At the DFT-PBE level, tetragonal Ruddlesden-Popper Hf2O7Sr3 (under uniaxial strain of -2.4% in the [110] direction) shows a hole effective mass m_h* harmonically averaged over directions of 1.415 m_e, a strain energy per atom of 5.337 meV per atom and a σ_uniaxial (tensile > 0) of -4.644 GPa.
According to GW (G0W0 from PBE), ordered In0.5Ga0.5N (P-4m2, #115) ((001) biaxial strain, ε = +0.5%) has a calculated smallest valence-to-conduction band gap at the same k-point of 0.895 eV. When In0.5Ga0.5N (alloy, wurtzite, P63mc) is measured, the band gap is 1.75 eV (film, 295 K, optical absorption).